Formula	Space group	System	Method	Remark	Result	measured
LaCu2Zn2	I4/mmm	+1% biaxial strain in the (110) plane	DFT-HSE06	-	density of electronic states g(E) within roughly 0.2 eV on either side of the Fermi level 0.509 states/eV per atom; strain energy -0.086 meV per atom; average in-plane normal stress (+ tensile, − compressive) 0.305 GPa	-
Ni$_{2}$V$_{3}$	I4/mmm	uniaxial strain ε = -1% along [001]	BLYP	-	density of electronic states g(E) within roughly 0.2 eV on either side of the Fermi level 1.038 states/eV per atom; strain energy 1.109 meV per atom; uniaxial stress σ (positive in tension) -2.461 GPa	-
Ir$_{2}$LaZn$_{2}$	I4/mmm	-	DFT-r2SCAN	-	density of electronic states g(E) within roughly 0.2 eV on either side of the Fermi level 0.405 states/eV per atom; orientationally averaged unscreened plasma frequency 4.081 eV; in-plane Drude plasma frequency 3.973 eV; ħω_p,c 4.289 eV; product of resistivity and electron mean free path, averaged over directions 16.57 10⁻¹⁶ Ω m²; bulk resistivity × MFP, basal plane 17.54 10⁻¹⁶ Ω m²	-
AuIn2Cu2Sb	R-3m	-	DFT-PBEsol	-	density of electronic states g(E) within roughly 0.2 eV on either side of the Fermi level 0.318 states/eV per atom; modulus of rigidity (Hill average) 9.75 GPa; VRH Young's modulus 28.17 GPa; C11 107.7 GPa; C12 88.26 GPa; C13 72.76 GPa	-
Au2In3Sn	R3m	-	DFT-PBEsol	-	density of electronic states g(E) within roughly 0.2 eV on either side of the Fermi level 0.358 states/eV per atom; modulus of rigidity (Hill average) 20.97 GPa; VRH Young's modulus 57.40 GPa; C11 102.0 GPa; C12 60.97 GPa; C13 57.37 GPa	-
Al3C	R-3m	-	LDA (VWN)	-	density of electronic states g(E) within roughly 0.2 eV on either side of the Fermi level 0.243 states/eV per atom; average v$_{F}$ 8.618 10⁵ m/s	-
fluorite-type AuIn$_{2}$	-	-	r²SCAN-L	-	density of electronic states g(E) within roughly 0.2 eV on either side of the Fermi level 0.354 states/eV per atom; average v$_{F}$ 11.60 10⁵ m/s	-
2H-tantalum diselenide	P6$_{3}$/mmc	uniaxial strain ε = -1.6% along [1$\bar{1}$00]	HSE06+D3(BJ)	-	density of electronic states g(E) within roughly 0.2 eV on either side of the Fermi level 0.629 states/eV per atom; strain energy 2.502 meV per atom; uniaxial stress σ (positive in tension) -2.516 GPa	-
Si5C	I-4m2	-	vdW-DF3-opt2	-	density of electronic states g(E) within roughly 0.2 eV on either side of the Fermi level 0.050 states/eV per atom	-
La$_{2}$MgY	Fm$\bar{3}$m	-	WC	-	density of electronic states g(E) within roughly 0.2 eV on either side of the Fermi level 1.405 states/eV per atom; average v$_{F}$ 2.913 10⁵ m/s	-
CoGa$_{3}$Y$_{2}$	Cm	-	r²SCAN+rVV10	-	density of electronic states g(E) within roughly 0.2 eV on either side of the Fermi level 0.666 states/eV per atom	-
GaPd$_{2}$Zr	Fm$\bar{3}$m	-	revTPSS	-	density of electronic states g(E) within roughly 0.2 eV on either side of the Fermi level 0.660 states/eV per atom; average v$_{F}$ 3.803 10⁵ m/s	-
Zr3S4Te2	P3m1	-1% biaxial strain in the (0001) plane	HSE06+D3(BJ)	-	density of electronic states g(E) within roughly 0.2 eV on either side of the Fermi level 0.183 states/eV per atom; strain energy 2.018 meV per atom; average in-plane normal stress (+ tensile, − compressive) -1.492 GPa	-
PPtSr	P6$_{3}$/mmc	-	DFT-HSE06	-	density of electronic states g(E) within roughly 0.2 eV on either side of the Fermi level 0.386 states/eV per atom	-
Rb2MoH4Br2	I4/mmm	-	DFT-r2SCAN	-	density of electronic states g(E) within roughly 0.2 eV on either side of the Fermi level 0.607 states/eV per atom; spin polarization near the Fermi level 99.78 %	-
NbPdRu	P6$_{3}$/mmc	-	HISS+SOC	-	density of electronic states g(E) within roughly 0.2 eV on either side of the Fermi level 0.400 states/eV per atom	-
Cu$_{2}$PdSn$_{2}$	P$\bar{6}$m2	-	HSE12s	-	density of electronic states g(E) within roughly 0.2 eV on either side of the Fermi level 0.221 states/eV per atom	-
CaN$_{2}$Ti	R$\bar{3}$m	-	WC	-	density of electronic states g(E) within roughly 0.2 eV on either side of the Fermi level 0.027 states/eV per atom	-
Ir$_{2}$VZn	P4/mmm	pressure: 2 GPa	DFT-HSE06	-	density of electronic states g(E) within roughly 0.2 eV on either side of the Fermi level 0.483 states/eV per atom; average v$_{F}$ 6.132 10⁵ m/s	-
CoNiCuAl2	P3m1	+1.5% shear strain between [0001] and [1-100]	DFT-HSE06	-	density of electronic states g(E) within roughly 0.2 eV on either side of the Fermi level 0.373 states/eV per atom; strain energy 0.437 meV per atom; shearing stress (τ) 0.719 GPa	-
BHfPt$_{3}$	Pm$\bar{3}$m	fixed HfRh$_{3}$B cell	MS2	-	density of electronic states g(E) within roughly 0.2 eV on either side of the Fermi level 0.715 states/eV per atom	-
BaBi$_{2}$Mn$_{2}$	P$\bar{3}$m1	-	DFT (LDA)	not the ground state	density of electronic states g(E) within roughly 0.2 eV on either side of the Fermi level 1.136 states/eV per atom; spin polarization near the Fermi level -58.09 %; largest atomic spin magnetic moment 3.981 μB	BaBi2Mn2 (I4/mmm): ordered moment 3.83 μB (for Mn, at 4 K, by neutron diffraction, on a single crystal)
CHfTi	Fmmm	-	DFT-r2SCAN	-	density of electronic states g(E) within roughly 0.2 eV on either side of the Fermi level 0.449 states/eV per atom; orientationally averaged unscreened plasma frequency 4.474 eV; product of resistivity and electron mean free path, averaged over directions 12.57 10⁻¹⁶ Ω m²	-
C$_{2}$TiZr	P$\bar{3}$m1	fixed ZrTiN$_{2}$ cell	r²SCAN-L	-	density of electronic states g(E) within roughly 0.2 eV on either side of the Fermi level 0.161 states/eV per atom	-
Al$_{2}$Cu	C2/c	-	optB86b-vdW	-	density of electronic states g(E) within roughly 0.2 eV on either side of the Fermi level 0.334 states/eV per atom	-
BaCa2Al	P4/mmm	-	HISS+SOC	-	density of electronic states g(E) within roughly 0.2 eV on either side of the Fermi level 0.886 states/eV per atom; average v$_{F}$ 3.563 10⁵ m/s	-
Ba$_{3}$Cl$_{2}$N$_{4}$Sr	P1	-	r²SCAN+rVV10	-	density of electronic states g(E) within roughly 0.2 eV on either side of the Fermi level 0.442 states/eV per atom	-
PtRh$_{2}$W$_{3}$	P4/mmm	-	DFT-HSE06	-	density of electronic states g(E) within roughly 0.2 eV on either side of the Fermi level 0.347 states/eV per atom; modulus of rigidity (Hill average) 184.1 GPa; VRH Young's modulus 465.7 GPa; C11 706.2 GPa; C12 85.56 GPa; C13 206.1 GPa	-
cubic Laves phase Co$_{2}$Nb	-	(001)-plane biaxial strain: +2%	DFT-PBEsol	-	density of electronic states g(E) within roughly 0.2 eV on either side of the Fermi level 1.620 states/eV per atom; strain energy 12.25 meV per atom; average in-plane normal stress (+ tensile, − compressive) 7.631 GPa	-
AuSiY	P6$_{3}$mc	-	HISS+SOC	-	density of electronic states g(E) within roughly 0.2 eV on either side of the Fermi level 0.340 states/eV per atom	-
GeSiTa$_{2}$V$_{2}$	P4mm	-	DFT-HSE06	-	density of electronic states g(E) within roughly 0.2 eV on either side of the Fermi level 0.391 states/eV per atom	-
Al$_{4}$Pt$_{2}$Ru	R$\bar{3}$m	uniaxial strain ε = -1% along [0001]	v2-sregTM	-	density of electronic states g(E) within roughly 0.2 eV on either side of the Fermi level 0.271 states/eV per atom	-